Calculated properties

VC (P6<sub>3</sub>/mmc, no. 194)
functional: PBE
remark: without LO-TO splitting
maximum zone-center phonon frequency (no LO-TO splitting): 722 cm-1

HfSiO<sub>4</sub> (P-3m1, no. 164), fixed GeSiO<sub>4</sub> cell
functional: PBE
remark: doubtful
theoretical band-gap energy: 3.72 eV
experimental value: unstrained HfSiO4 (amorphous): band gap = 6.0 eV

NaAg3Li4S4 (P-43m), +1% biaxial strain in the (001) plane
functional: HSEsol
theoretical band-gap energy: 1.97 eV

W<sub>3</sub>TaTi<sub>4</sub>C<sub>4</sub> (Cm, no. 8), +3% biaxial strain parallel to (001)
functional: PET-MAD-S 1.6 (machine-learned potential)
cell volume per atom: 13.2 Å^3/atom

t-ZrO<sub>2</sub>
functional: rigid-ion Morse (force field)
remark: doubtful
cell volume per atom: 11.0 Å^3/atom
experimental value: volume = 11.13 Å³/atom (diffraction)

rutile SnO<sub>2</sub>, +2% biaxial (001) strain at constant perpendicular cell length
functional: PBEsol
elastic strain energy: 10.68 meV atom⁻¹
mean in-plane stress (negative in compression): 6.984 GPa

NiLuSi (Pnma, no. 62)
functional: PBE
cell volume per atom: 16.1 Å^3/atom

CaAl2HfO6 (Imm2), at 9 GPa
functional: PBEsol
theoretical minimum vertical band gap: 4.095 eV

SnGe (P63/mmc), at 4.5 GPa
functional: MACE-MPA-0 (machine-learned potential)
enthalpy referenced to the sphalerite-type structure: 59.37 meV atom⁻¹

GeSi<sub>2</sub> (P-3m1, no. 164), +3.6% biaxial strain parallel to (0001)
functional: PBE0
theoretical band-gap energy: 1.45 eV

AlV<sub>2</sub>O<sub>4</sub> (I4<sub>1</sub>/amd, no. 141), -0.5% biaxial strain parallel to (001)
functional: PBE
remark: doubtful
average DOS within approximately ±0.4 eV of the Fermi level: 0.361 states/eV per atom

SnZnCu<sub>2</sub>Se<sub>4</sub> (Fmm2, no. 42)
functional: r2SCAN
cell volume per atom: 23.1 Å^3/atom
experimental value: SnZnCu2Se4 (I-42m): volume = 22.93 Å³/atom (diffraction)

VTiNi<sub>2</sub>O<sub>6</sub> (R3, no. 146)
functional: r2SCAN
net spin moment: 0.50 μB per atom

Sc2TaNbO8 (Immm)
functional: r2SCAN
harmonic average of the effective mass of holes over crystal directions: 2.060 m_e

K6Co2O5 (P42/mnm)
functional: r2SCAN
net spin moment: 0.00 μB per atom

AlCu (Pm-3m, no. 221), fixed NiAl cell
functional: r2SCAN
average DOS within approximately ±0.2 eV of the Fermi level: 0.255 states/eV per atom
average Fermi velocity: 9.036 10⁵ m/s
G<sub>Hill</sub>: 36.34 GPa
isotropic Young's modulus in the Voigt–Reuss–Hill (VRH) scheme: 102.8 GPa
elastic constant C<sub>11</sub>: 205.8 GPa
elastic constant C<sub>12</sub>: 199.1 GPa
experimental value: unstrained AlCu (body-centred orthorhombic): Young's modulus = 138 GPa